First-principles data

Compound; Symmetry; Functional; Enthalpy of formation [eV per atom]; experiment
Na3LiTi2O6; C2/m; r²SCAN; -2.72; -
tetragonal CeCo2B2C; I4/mmm; r²SCAN; -0.41; -
tetragonal ZnCN2; I-4m2; r²SCAN; -0.14; -
trigonal Ge2SiO6; P312; r2SCAN+rVV10; -2.14; -
orthorhombic PrPt; Pnma; r2SCAN+rVV10; -1.18; PrPt (Cmcm): formation enthalpy = -206.9 kJ/mol (298 K, high temperature calorimetry)
cubic NaTh3PbAs3; Pm-3m; r²SCAN; -0.98; -
KZnAs; P63/mmc; r²SCAN; -0.60; -
NiAs-type NbS; -; r²SCAN; -1.07; -
monoclinic Hg2PO3F; Cm; vdW-DF3-opt2; -1.53; -
NaTe2O6; C2/m; r²SCAN; -1.18; -
hexagonal LiYbGa4; P-6m2; r²SCAN; -0.52; -
orthorhombic Li2O2; Pnnm; r²SCAN; -1.49; Li2O2 (hexagonal, P63/mmc): formation enthalpy = -632.62 kJ/mol (298 K)
cubic Rb2KAs; Fm-3m; r2SCAN+rVV10; -0.38; -
orthorhombic NdAgPo2; P212121; r²SCAN; -0.86; -
rhombohedral PdGaO2; R-3m; r²SCAN; -1.43; -
tetragonal Li2EuGeS4; I-42m; r²SCAN; -1.42; -
tetragonal YBeAl3; I4mm; r²SCAN; -0.34; -
hexagonal MnBe3; P63/mmc; r²SCAN; -0.10; -
tetragonal BiPa2O2; I4/mmm; r²SCAN; -2.46; -
LiC; Cmcm; r²SCAN; 0.07; Li2C2 (Immm): formation enthalpy = -59.4 kJ/mol (give or take 0.022, at 298 K, from the heat of hydrolysis)
tetragonal PbFeO3; I4mm; r²SCAN; -1.33; -
monoclinic Na2TiSe2S; C2/c; r2SCAN+rVV10; -1.36; -
Y3Sc3ReTe2; P-62m; r²SCAN; -0.79; -
Mg6AuPb2; P-62m; r²SCAN; -0.27; -
tetragonal Li3HgCd2Sb3; I-4m2; r2SCANh; -0.46; -
Tl3(OH)2Cl; Cm; vdW-DF-cx; -0.85; -
cubic Sc2PtZn; Fm-3m; GGA-PBEsol; -0.83; -
triclinic NaLi2(CN2)(N3); P-1; r2SCAN+rVV10; -0.47; -
orthorhombic LiCaAg; Pnma; GGA-PBEsol; -0.22; -
NaZn4N3; R-3m; r2SCANh; -0.08; -
Po2O3(CO3); Cmc21; r2SCAN+rVV10; -1.20; -
orthorhombic Rb2Ni3S4; Fmmm; r²SCAN; -0.88; -